Simulation summary

[r2SCAN+rVV10] KBaBiSnTe₅ in Cmc2₁: E_form = -0.85 eV/atom
[HSE06+D3] ZnSn2F6 in R3: E_form = -2.27 eV/atom
[r2SCAN+U] Cd₂MnUO₆ in R3 (remark: the magnetic order is undecided): net magnetization = 0.50 μB/atom
[DFT-r2SCAN] KTl in P6̄: calculated energy gap = 0.00 eV
[DFT-PBE] Cs₂Sn₂O₃ in I2₁3: net magnetization = 0.00 μB/atom
[DFT-r2SCAN] FeTiN₂ in P6₃/mmc: calculated energy gap = 0.34 eV
[DFT-HSE06] lutetium scandate (LuScO₃) in Ibca: net magnetization = 0.00 μB/atom
[r2SCAN+rVV10 fit to orders, Monte Carlo] Ni(NH3)2Cl2 in Cm, transition: Néel: T_N (fit to magnetic configurations) = 131 K
[DFT-PBE] B2 iron monosilicide: elastic shear modulus = 111 GPa, Young's modulus of elasticity = 287 GPa [observed: FeSi (P213): shear modulus 116.5 GPa (ultrasonic interferometry with synchrotron X-rays), Young's modulus 310 GPa]
[DFT-r2SCAN] Mn₃FeSi₆ in P2: maximum local magnetic moment = 2.25 μB, spontaneous magnetization = 0.02 T, modulus of the electron spin polarization P(EF) = 7 %, energy of the lowest non-ferromagnetic order relative to the ferromagnetic state = -5 meV per magnetic atom
[DFT-r2SCAN] Sr₂CuSbO₆ in I4/m: E_form = -2.05 eV/atom
[DFT-PBE] Ta2NbB2 in P4/mbm: atomic volume = 12.7 A^3/atom
[DFT-PBE] RbLi₂YF₆ in P4/n: net magnetization = 0.00 μB/atom
[r2SCAN+rVV10] Mg₂BC₂N₂(CN) in P3m1: net magnetization = 0.00 μB/atom
[DFT-PBE] Pu₅Ru₃ in I4/mcm: E_form = -0.10 eV/atom
[r2SCAN+U] MnReCl₆ in C2: crystal density = 3.63 g/cm3